GGA-PBEsol run on Ge2Si3 (space group C2/m), -1% biaxial strain in the (001) plane finished: electron band mass = 0.26 m_e
GGA-PBEsol run on Y₅Ni₂Bi (space group I4/mcm, tetragonal), +2.4% biaxial strain in (001), no Poisson relaxation (remark: doubtful: the average over energy may be far from the value at the Fermi level itself, and can even change the other way) finished: N(E) within ~0.4 eV of E_F = 1.073 states/eV per atom
WC run on Ta₄VN₅ (space group P6̄m2, hexagonal), (0001)-plane biaxial strain: +1.6% finished: N(E) within ~0.2 eV of E_F = 0.084 states/eV per atom
PBE+D3 run on aluminium trichloride (space group C2/m, monoclinic), (001)-plane biaxial strain: +2.4% finished: volume per atom = 23.6 Å3/atom; vs experiment: unstrained AlCl3 (C2/m): volume 22.09 Å³/atom (diffraction)
GGA-PBE run on CuFeS₂O₈ (space group C2/m, monoclinic) (remark: doubtful: it includes the strain energy of another functional's geometry) finished: formation energy per atom = -1.10 eV atom⁻¹
r2SCAN+D3(BJ) run on Al₃As₂Sb (space group I4̄m2, tetragonal), uniaxial [001] strain of +1.5% finished: reciprocal of the direction-averaged inverse hole effective mass = 0.239 m_e
GGA-PBEsol run on rhombohedral sodium metaniobate (space group R3c, rhombohedral) finished: calculated E_gap = 2.72 eV; vs experiment: NaNbO3 (Pbcm): band gap 3.4 eV (approximate typical value)
GGA-PBE run on B₅AlP₄As₂ (space group Cm, monoclinic) finished: electron band mass = 0.31 m_e
rigid-ion Morse (force field) run on rutile tin(IV) oxide, under uniaxial strain of -3% in the [001] direction, other dimensions fixed finished: minimum optical phonon frequency ω_min at the Γ point (imaginary modes negative) = 157.8 cm-1
SevenNet-l3i5 (machine-learned potential) run on ordered Ge₀.₂₅Si₀.₇₅O₂ (space group Pmm2, orthorhombic) finished: E − E(Immm ordering) = 8.505 meV/atom
LDA run on Hg4SSe3 (space group P3m1) (remark: doubtful: it includes the strain energy of another functional's geometry) finished: formation energy per atom = -0.16 eV atom⁻¹
GGA-PBEsol run on ordered Hg₀.₅Cd₀.₅S (space group P3m1, trigonal), with the lattice vectors of HgZnS₂ finished: calculated E_gap = 0.33 eV
LAK run on CrB-type YSi (space group Cmcm) finished: N(E) within ~0.2 eV of E_F = 0.446 states/eV per atom, mean Fermi velocity ⟨v_F⟩ = 5.011 10⁵ m/s
SevenNet-l3i5+D3(BJ) (machine-learned potential) run on ordered Sn₀.₂Si₀.₈C (space group R3m, rhombohedral) finished: formation energy per atom = 0.00 eV atom⁻¹
GGA-PBE run on boron orthophosphate (space group P3₂21, trigonal), external pressure of 15 GPa finished: volume per atom = 8.7 Å3/atom; vs experiment: BPO4 (P3121) at ambient pressure: volume 9.48 Å³/atom (diffraction)
GGA-PBE run on Pt6GaPb (space group P4/mmm), +1.5% biaxial strain in the (100) plane, other dimensions held finished: N(E) within ~0.2 eV of E_F = 0.554 states/eV per atom, strain energy per atom = 8.657 meV/atom, average in-plane normal stress (+ tensile, − compressive) = 5.376 GPa
LDA run on hafnium germanate (space group Cmmm, orthorhombic) finished: a-axis length = 6.454 Å, unit-cell edge length b = 6.576 Å, length of lattice vector c = 3.023 Å, density = 8.157 g cm⁻³, mean NN distance = 1.922 Å, distance from oxygen to the closest atom in its first coordination shell = 1.874 Å
SCAN run on wurtzite gallium mononitride finished: volume per atom = 11.4 Å3/atom; vs experiment: volume 11.52 Å³/atom (diffraction)
PET-OMAD-S (machine-learned potential) run on YScAuGa (space group P-42m) finished: volume per atom = 20.5 Å3/atom
PET-MAD-S 1.6 (machine-learned potential) run on Sn2SbI (space group P4/mmm) finished: K_0 = 36 GPa
GGA-PBEsol run on elpasolite-type Cs₂KAgF₆ finished: formation energy per atom = -2.11 eV atom⁻¹
PBE0 run on Ge₃Si₁₁ (space group R3m, rhombohedral), uniaxial [0001] strain of -0.5% finished: calculated E_gap = 1.59 eV
MACE-MPA-0 (machine-learned potential) run on NiSi2 (space group Fm-3m), +1% biaxial strain in the (110) plane finished: volume per atom = 13.6 Å3/atom; vs experiment: unstrained NiSi2 (Fm-3m): volume 13.17 Å³/atom (diffraction)
GGA-PBEsol run on Au₈O₃S (space group P4̄2m, tetragonal), (001)-plane biaxial strain: -0.8% finished: strain component in the direction normal to (001) = 1.476 %
r²SCAN run on Sb₆C₅Se₅ (space group Cm, monoclinic) finished: N(E) within ~0.4 eV of E_F = 0.218 states/eV per atom
GGA-PBE run on Sc₈P₃I₃ (space group C2/m, monoclinic), under uniaxial strain of -1.5% in the [001] direction, other dimensions fixed finished: N(E) within ~0.4 eV of E_F = 0.797 states/eV per atom, strain energy per atom = 1.603 meV/atom, σ (uniaxial, tension positive) = -1.519 GPa
r²SCAN run on zirconium(III) nitride (space group P6₃/mmc, hexagonal) (remark: doubtful) finished: mean Fermi velocity ⟨v_F⟩ = 4.639 10⁵ m/s
r²SCAN run on ordered AlSb₀.₂₅As₀.₇₅ (space group P4̄3m, cubic) finished: K_0 = 70 GPa
GGA-PBEsol run on CeTi₂Ge₂Sb (space group P4mm, tetragonal) finished: total magnetic moment per atom = 0.15 μB/atom
GGA-PBEsol run on titanium(IV) oxide (anatase) finished: average electronic part of the relative permittivity = 6.727, mean long-wavelength refractive index = 2.594, Δn (n_e − n_o) = -0.107; vs experiment: electronic permittivity 6.25 (anatase, single crystal, from square of refractive index), refractive index 2.55 (anatase, in air), size of the birefringence 0.073 (anatase, at 589 nm, uniaxial negative)
r²SCAN run on In₃Ag₅S₄ (space group Cm, monoclinic), external pressure of 1 GPa finished: volume per atom = 24.9 Å3/atom
PET-MAD-S 1.6 (machine-learned potential) run on Cd₆S₂SeTe₃ (space group Cm, monoclinic), (001)-plane biaxial strain: -2% finished: strain energy per atom = 4.313 meV/atom, average in-plane normal stress (+ tensile, − compressive) = -1.166 GPa